DFT results

C (space group Fd-3m), (111) surface, 8.2 Å film, hydrogen-capped | PET-OMAD-S (machine-learned potential) | surface formation energy with respect to the bulk and H2 molecules: -0.906 J/m²
α-WB (space group I41/amd) | DFT-r2SCAN | length of lattice vector a: 3.133 Å | c: 16.90 Å | crystallographic density D_x: 15.59 g cm⁻³ | average nearest-neighbor distance ⟨d_NN⟩: 2.103 Å | shortest nearest-neighbor distance: 1.887 Å [experiment: a = 3.115, c = 16.93 Å (α, MoB type), density = 15.3 g/cm³ (α, MoB type)]
N5Sc4Y (space group No. 12), (100)-oriented surface, film thickness 9.4 Å | DFT-PBE | calculated bandgap: 0.64 eV
AlIn2P3 (space group No. 164), (10-10)-oriented surface, film thickness 9.9 Å | DFT-r2SCAN | calculated bandgap: 0.00 eV
Al6Co2RhRu3 (space group No. 10), (100)-oriented surface, film thickness 12.4 Å | DFT-r2SCAN | work function Φ: 4.81 eV
N4Ti3Zr (space group No. 12) | DFT-PBEsol | calculated bandgap: 0.00 eV
MgO6Zn5 (space group No. 156), point defect N_O (site 3 of 6), doped with 5.56% nitrogen | DFT-PBE | total magnetic moment per cell: 1 μ_B | largest atomic spin magnetic moment: 0.450 μ_B
YAl2 (space group Fd-3m), Pb substituting for Al, 1 in 16 | MACE-MPA-0 (machine-learned potential) | substitutional energy: 1.08 eV
rutile TiO2 (space group P42/mnm), V substituting for Ti, 1 in 8 | AM05 | largest atomic spin magnetic moment: 0.830 μ_B
GeTiW (space group No. 189) | DFT-PBE (remark: doubtful: it includes the strain energy of another functional's geometry) | E_form: -0.23 eV/atom
PdSn4 (space group Ccce) | DFT-PBEsol | cell volume per atom: 23.6 Å³ per atom [experiment: volume = 23.55 Å³/atom (diffraction)]
GeHfO8Si2 (space group No. 119) | DFT-PBE | crystallographic density D_x: 5.769 g cm⁻³ | average nearest-neighbor distance ⟨d_NN⟩: 1.710 Å | length of lattice vector a: 6.445 Å | c: 6.032 Å | mean nearest-neighbour (NN) distance of hafnium for a coordination number of 8: 2.174 Å | mean nearest-neighbour (NN) distance of germanium for a coordination number of 8: 2.136 Å
Hg5S3Te2 (space group No. 8), neutral point defect V_Hg (site 5 of 5), 30-atom supercell, referenced to the pure elements | rev-vdW-DF2 (remark: doubtful: it includes the strain energy of another functional's geometry) | formation energy: 0.69 eV
AuCuAl4 (space group I422), neutral Al-on-Au antisite, 24-atom cell | DFT-PBEsol | electronic DOS in a window of about ±0.4 eV centered on the Fermi energy: 0.302 states/eV per atom
PtSSe7Sn3 (space group No. 8) | DFT-PBEsol | mean nearest-neighbour (NN) distance of sulfur for a coordination number of 3: 2.522 Å | mean nearest-neighbour (NN) distance of selenium for a coordination number of 3: 2.662 Å
CGe2Si3 (space group No. 8), point defect B_C (site 1 of 2), 1/6 substitution | MACE-MPA-0 (machine-learned potential) | substitutional energy: -0.32 eV
PdPtSi2 (space group No. 11) | PET-OMAD-S (machine-learned potential) | E_form: -0.69 eV/atom
Mg4ZnO5 (space group R-3m), Cl substituting for O (site 3 of 3), 1 in 20 | PBE+D3 (remark: doubtful: it includes the strain energy of another functional's geometry) | substitutional energy: 5.54 eV
Ag2GaLi (space group No. 225), point defect Si_Ga, 1/8 substitution | DFT-PBEsol | length of lattice vector a: 6.239 Å | average distance from the dopant site to its 8 nearest neighbors: 2.668 Å | volume change per atom: -0.394 %
L12 Pt3Zn (space group No. 221) | PET-OMat-S (machine-learned potential) | E_form: -0.33 eV/atom
Mo2SSe2Te, 2D sheet | HSE06@PBE | electron affinity (EA): 3.48 eV
YScN2 (space group P4/mmm), (110) surface, 4.7 Å film | DFT-PBEsol | E_vac − E_VBM: 2.84 eV
SnGe5N8 (space group Pm) | DFT (LDA) (remark: doubtful: it includes the strain energy of another functional's geometry) | Sn3N4–Ge3N4 mixing energy (P63/m endmembers as reference): 39.07 meV atom⁻¹
B2 cobalt aluminide, (110)-oriented surface, film thickness 10.0 Å | DFT-PBEsol | average nearest-neighbor distance ⟨d_NN⟩: 2.415 Å | separation of the film's two opposite outermost atomic planes: 8.203 Å | shortest nearest-neighbor distance: 2.373 Å
Cd3Hg3Se5Te (space group P3m1) | DFT-PBEsol | length of lattice vector a: 4.371 Å | c: 21.45 Å
AlNiY (space group No. 157), point defect Li_Ni (9-fold site), 1/9 substitution | rSCAN (remark: doubtful: it includes the strain energy of another functional's geometry) | substitutional energy: 1.21 eV
HfO8Ti2Zr (space group No. 82), neutral point defect V_O (site 1 of 2), 24-atom host supercell | DFT-PBEsol | largest displacement of a host atom: 0.186 Å
WMo3N4 (space group Cm), Zr substituting for W (site 1 of 2), 1 in 4 | DFT-r2SCAN (remark: doubtful) | substitutional energy: -2.34 eV
HfSeTe (space group No. 156) | DFT (LDA) | electronic DOS in a window of about ±0.2 eV centered on the Fermi energy: 0.234 states/eV per atom | average electron speed at the Fermi level: 4.294 10⁵ m/s
BeNi, thin (110)-oriented layer, slab thickness of about 11 Å | DFT-PBEsol | length of lattice vector a: 2.584 Å | lattice parameter b: 3.654 Å | average nearest-neighbor distance ⟨d_NN⟩: 2.216 Å | thickness between the outermost atoms: 9.260 Å
As2Ga5P3 (space group No. 160), (11-20)-oriented surface, film thickness 7.8 Å | DFT-PBEsol | average nearest-neighbor distance ⟨d_NN⟩: 2.362 Å | separation of the film's two opposite outermost atomic planes: 6.613 Å | shortest nearest-neighbor distance: 2.320 Å
bismuth oxyselenide (space group No. 139), (101)-oriented surface, film thickness 7.5 Å | LAK | E_vac − E_VBM: 4.92 eV [experiment: Bi2O2Se (I4/mmm): ionisation energy = 5.1 eV (n-type, valence band level)]